Simulation summary

scandium gallium nitride Sc6GaN7 [I4/mmm]; r2SCAN; harmonic mean of the directional hole effective masses: 0.364 m_0
MgO [F-43m]; r2SCAN; volume: 11.8 Å3/atom [experiment: MgO (Fm-3m): volume 9.35 Å³/atom (300 K, diffraction)]
InMoO4F [C2/m], +3% uniaxial strain along [001], other dimensions held; HSE06; theoretical smallest valence-to-conduction band gap at the same k-point: 5.536 eV
In3Al4P4As3 [R3m]; PET-OMat-S (machine-learned potential); C44: 31.48 GPa; polycrystalline Poisson's ratio ν (Hill average): 0.268; Vickers hardness (empirical model): 5.369 GPa; longitudinal sound velocity vl (polycrystalline): 5.359 km s⁻¹; polycrystalline transverse sound velocity: 3.016 km s⁻¹; θD from elastic constants: 344.9 K
LiIrTe2 [P-3m1], +6.75% shear strain between [11-20] and [1-100]; PET-OMAD-S (machine-learned potential); strain energy: 12.53 meV per atom; shear stress σs: 2.766 GPa
magnesium cadmium oxide Mg3Cd2O5 [I4/mmm]; HSE12; theoretical band gap: 2.66 eV
intermetallic Zr2RuRh [Fm-3m]; PBEsol; C44: 57.90 GPa; direction-averaged Drude plasma frequency: 5.132 eV; orientation-averaged ρλ product: 9.319 10⁻¹⁶ Ω m²; polycrystalline Poisson's ratio ν (Hill average): 0.393; longitudinal sound velocity vl (polycrystalline): 5.126 km s⁻¹; polycrystalline transverse sound velocity: 2.155 km s⁻¹
MoRh [P-6m2]; PBEsol; ρλ figure of merit for basal-plane transport: 5.898 10⁻¹⁶ Ω m²; ρλ figure of merit for c-axis transport: 5.712 10⁻¹⁶ Ω m²
intermetallic IrCu7 [P4/mmm]; r²SCAN+SOC; average DOS within approximately ±0.2 eV of the Fermi level: 0.479 states/eV per atom
Ag4SiGeS6 [Cm]; SCAN+rVV10; theoretical smallest valence-to-conduction band gap at the same k-point: 0.449 eV
CdHg3ZnS5 [R3m]; PBEsol; Hill-averaged shear modulus GH: 17.85 GPa; Young's modulus (Voigt–Reuss–Hill average): 48.91 GPa; C11: 88.66 GPa; C12: 48.37 GPa; C13: 46.42 GPa; C33: 105.6 GPa
InGaAl2Sb4 [Cm]; MACE-MPA-0 (machine-learned potential); softest optical mode frequency at q = 0 (negative if unstable): 41.46 cm⁻¹
SrAg2PbS4 [I-42m], -0.75% uniaxial strain along [100]; HSE06 (remark: doubtful: the cells may differ in a second way, such as a distortion that only some of them made, so their differences needn't come from the stated change); volume: 23.7 Å3/atom
B2PAs [P-4m2], +0.75% biaxial strain in the (100) plane; r2SCAN (remark: without LO-TO splitting); ω_max(Γ): 756 cm⁻¹
barium lead fluoride BaPb2F6 [Immm]; LDA (remark: doubtful: it includes the strain energy of another functional's geometry); formation energy per atom: -3.06 eV/atom
intermetallic CoPt2Al4 [R-3m], -1.2% biaxial strain in the (0001) plane; r2SCAN; volume: 14.3 Å3/atom
Al3BNP3 [Cm]; MACE-MPA-0 (machine-learned potential); volume: 15.8 Å3/atom
tin sulfide SnS [Cmc21], at 1 GPa; HSE06; theoretical band gap: 1.17 eV [experiment: SnS (Pnma) at ambient pressure: band gap 1.08 eV (300 K, optical absorption)]
manganese iron nickel germanide MnFe3Ni2Ge2 [Fmmm]; MACE-MPA-0 (machine-learned potential); bulk modulus B: 156 GPa
magnesium cadmium mercury sulfide MgCd2Hg2S5 [Imm2]; PET-OMAD-S (machine-learned potential); bulk modulus B: 58 GPa
Cu2GaAlOSe3 [P1]; SevenNet-0 (machine-learned potential); Hill-averaged shear modulus GH: 20.29 GPa; Young's modulus (Voigt–Reuss–Hill average): 50.01 GPa; polycrystalline Poisson's ratio ν (Hill average): 0.233; longitudinal sound velocity vl (polycrystalline): 3.367 km s⁻¹; polycrystalline transverse sound velocity: 1.987 km s⁻¹; θD from elastic constants: 244.6 K
wurtzite CdS [P63mc]; PET-OMAD-S+D3(BJ) (machine-learned potential); volume: 24.0 Å3/atom [experiment: volume 25.12 Å³/atom (diffraction)]
intermetallic FeNi5 [P-6m2]; r2SCAN; volume: 10.7 Å3/atom
RbScGeCl6 [P312], -2.25% biaxial strain in the (10-10) plane; GW (G₀W₀@PBE); theoretical band gap: 5.75 eV
hafnium sulfide HfS [I41md]; HSE06 (remark: doubtful: it includes the strain energy of another functional's geometry); formation energy per atom: -1.66 eV/atom
Y2IrSi [Amm2], -2% uniaxial strain along [001]; PET-OMat-S (machine-learned potential); strain energy: 1.863 meV per atom; applied uniaxial stress (σ > 0 for tension): -1.316 GPa
intermetallic MnFe3 [Pm-3m]; r2SCAN; a-axis lattice constant: 3.713 Å; ρ: 7.217 g/cm³; ⟨dNN⟩: 2.625 Å
LaYCN2O2 [P3m1]; SevenNet-l3i5 (machine-learned potential); softest optical mode frequency at q = 0 (negative if unstable): 102.7 cm⁻¹
hafnium ruthenium nitride Hf2RuN3 [Immm]; PBEsol; volume: 10.9 Å3/atom
vanadium nitride V8N [Fm-3m]; optB86b-vdW (remark: doubtful: it includes the strain energy of another functional's geometry); formation energy per atom: -0.17 eV/atom
strontium aluminum niobium oxide Sr2AlNbO6 [Fm-3m], +1% biaxial strain in the (111) plane; LDA; theoretical band gap: 3.00 eV
lead magnesium tin selenide PbMgSnSe3 [Imm2]; r2SCAN; softest optical mode frequency at q = 0 (negative if unstable): -57.50 cm⁻¹